Calculated properties

## potassium iodide (Fm-3m)
RPBE results
high-frequency relative permittivity: 2.60
observed: electronic permittivity = 2.7

## ceria (ceric oxide) (Fm-3m)
HSE06 results
high-frequency relative permittivity: 5.69
observed: electronic permittivity = 5.31 (fluorite)

## scandium(III) fluoride (Pm-3m)
revPBE+D3 results
high-frequency relative permittivity: 2.22

## strontium pyroniobate (Cmc21)
PBEsol results
high-frequency relative permittivity: 4.83

## rocksalt lead monosulfide
BLYP results
high-frequency relative permittivity: 14.1
observed: electronic permittivity = 17 (298 K)

## fluorite-type strontium dichloride
r2SCANh results
high-frequency relative permittivity: 2.70
observed: electronic permittivity = 2.7 (fluorite, 80 K)

## LiMnPO4 (Pnma)
HSE06 results
high-frequency relative permittivity: 2.78

## dibismuth trimolybdenum dodecaoxide (P21/c)
r2SCANh results
high-frequency relative permittivity: 4.73

## montebrasite (LiAl(PO4)(OH))
r2SCAN+D3 results
high-frequency relative permittivity: 2.65

## B1 rubidium fluoride, on the r2SCAN+D4 structure
r²SCAN results
high-frequency relative permittivity: 2.04
observed: electronic permittivity = 1.9 (table mostly at 300 K)

## rocksalt lithium hydride, on the r2SCAN structure
r2SCAN with independent particles and r2SCAN's gap results
high-frequency relative permittivity: 3.81
observed: electronic permittivity = 3.61

## europium(II) tungstate (I41/a)
RPBE results
high-frequency relative permittivity: 7.72
observed: electronic permittivity = 3.24 (scheelite type)

## columbite-type calcium metaniobate
PBE+D3 results
high-frequency relative permittivity: 4.69

## RTA (Pna21)
RPBE results
high-frequency relative permittivity: 3.66

## alpha-Al2O3 (R-3c)
PBE+D3 results
high-frequency relative permittivity: 3.25
observed: electronic permittivity = 3.1 (single crystal, 300 K)

## BaSm2Ti4O12 (Pm)
PBE results
high-frequency relative permittivity: 5.91

## rock-salt CsF (Fm-3m)
revPBE results
high-frequency relative permittivity: 2.17
observed: electronic permittivity = 2.17 (square of refractive index, labelled sodium D line)

## thortveitite-type dimanganese diphosphate
revPBE results
high-frequency relative permittivity: 3.36

## barium manganese trioxide (P63mc)
revPBE+D3 results
high-frequency relative permittivity: 5.68

## Ruddlesden-Popper Sr2TiO4 (I4/mmm)
r2SCANh results
high-frequency relative permittivity: 4.30
observed: electronic permittivity = 4.5 (powder, infrared reflectivity fit)

## rutile (titanium(IV) oxide)
HSEsol results
high-frequency relative permittivity: 6.05
observed: electronic permittivity = 7 (rutile, single crystal, direction not clearly stated)

## 2H-stannic sulfide, on the r2SCAN+rVV10 structure
PBEsol results
remark: on the structure from r²SCAN+rVV10
high-frequency relative permittivity: 7.68
observed: electronic permittivity = 7.6 (in the basal plane)

## lithium fluoride (Fm-3m), on the r2SCAN+D4 structure
r²SCAN results
high-frequency relative permittivity: 2.00
observed: electronic permittivity = 1.9 (cubic)

## double perovskite Sr2InNbO6 (P21/c)
revPBE+D3 results
high-frequency relative permittivity: 4.69